Computed values

Within HSE06+D3, Lu2TiO5 (space group Cmcm) is found to have a mean atomic volume of 13.6 Å³ per atom.

Within HSEsol, CsEr3Se5 (space group No. 62) is found to have a mean atomic volume of 29.9 Å³ per atom.

Within optB86b-vdW, Y4P3 (space group No. 166) is found to have a mean atomic volume of 24.6 Å³ per atom.

Zr3O3N2 (space group No. 63) was studied in HSE06+D3, where its mean atomic volume equals 14.0 Å³ per atom.

SrLa2Te3 (space group No. 12) was studied in r²SCAN+rVV10, where its mean atomic volume equals 34.6 Å³ per atom.

Zr3SnC (space group No. 221) was studied in r²SCAN, where its mean atomic volume equals 19.0 Å³ per atom.

Within r²SCAN+U, CaLaFeSnO6 (space group P21) is found to have a mean atomic volume of 12.4 Å³ per atom.

Experimentally, CaSO4 (Cmcm) has a volume of 12.73 Å³/atom (diffraction). anhydrite (calcium sulfate) (space group No. 63) was studied in r²SCAN, where its mean atomic volume equals 12.7 Å³ per atom.

Zr4Ir (space group No. 87) was studied in r²SCAN, where its mean atomic volume equals 20.9 Å³ per atom.

Mg2Zr5O12 (space group No. 2) was studied in r²SCAN+rVV10, where its mean atomic volume equals 11.6 Å³ per atom.

Within r²SCAN, Zn2GeS4 (space group No. 82) is found to have a mean atomic volume of 20.7 Å³ per atom.

Within r²SCAN, Ba2Ni2I (space group R-3m) is found to have a mean atomic volume of 30.4 Å³ per atom.

Zr9C2N4 (space group No. 165) was studied in r²SCAN, where its mean atomic volume equals 14.8 Å³ per atom.

Experiment gives NiSO4 (Cmcm) a volume of 10.68 Å³/atom (diffraction). NiSO4 (nickel(II) sulfate) (space group No. 63) was studied in r²SCAN+U+rVV10, where its mean atomic volume equals 10.5 Å³ per atom.

Within r²SCAN, UNiAs2 (space group No. 129) is found to have a mean atomic volume of 18.3 Å³ per atom.

Within r²SCAN, La4HfN5 (space group No. 79) is found to have a mean atomic volume of 17.1 Å³ per atom.

Hf3Co8Ga (space group R3m) was studied in r²SCAN, where its mean atomic volume equals 13.2 Å³ per atom.

Within HSE06+D3, Pb2CdI6 (space group No. 162) is found to have a mean atomic volume of 38.5 Å³ per atom.

In the lab, NdBO3 (Pnma) shows a volume of 11.73 Å³/atom (diffraction). Within r²SCAN+rVV10, orthorhombic neodymium orthoborate is found to have a mean atomic volume of 11.6 Å³ per atom.

Ni24Pt5 (space group No. 217) was studied in r²SCAN, where its mean atomic volume equals 11.5 Å³ per atom.

Within r²SCAN, Ba3Pd2Au3 (space group No. 189) is found to have a mean atomic volume of 30.1 Å³ per atom.

Ho6HgSe4 (space group Cmcm) was studied in r²SCAN+rVV10, where its mean atomic volume equals 24.6 Å³ per atom.

Within r²SCAN, Ta5Se4 (space group I4/m) is found to have a mean atomic volume of 18.5 Å³ per atom.

Li3CrO4 (lithium chromate(V)) (space group No. 31) was studied in r²SCAN+U, where its mean atomic volume equals 10.4 Å³ per atom.

Experiment gives RuS2 (Pa-3) a volume of 14.72 Å³/atom (diffraction). pyrite-type ruthenium disulfide (space group No. 205) was studied in r²SCAN, where its mean atomic volume equals 14.9 Å³ per atom.

Within r²SCAN+rVV10, CaHg2Cd (space group No. 225) is found to have a mean atomic volume of 23.0 Å³ per atom.

In the lab, Th3N4 (R-3m) shows a volume of 16.96 Å³/atom (diffraction). Th3N4 (thorium(IV) nitride) (space group No. 166) was studied in r²SCAN+rVV10, where its mean atomic volume equals 16.8 Å³ per atom.

Within r²SCAN, Fe2Co3 (space group No. 139) is found to have a mean atomic volume of 11.3 Å³ per atom.

Within r²SCAN, Ta4Ni2C (space group No. 227) is found to have a mean atomic volume of 14.0 Å³ per atom.

Within r²SCAN, Ac5Pt2O12 (space group C2/m) is found to have a mean atomic volume of 16.8 Å³ per atom.

AuGe2 (space group Pnnm) was studied in r²SCAN, where its mean atomic volume equals 19.9 Å³ per atom.

As measured, KLaTe2 (R-3m) has a volume of 38.36 Å³/atom (diffraction). Within HSEsol, KLaTe2 (space group No. 166) is found to have a mean atomic volume of 37.9 Å³ per atom.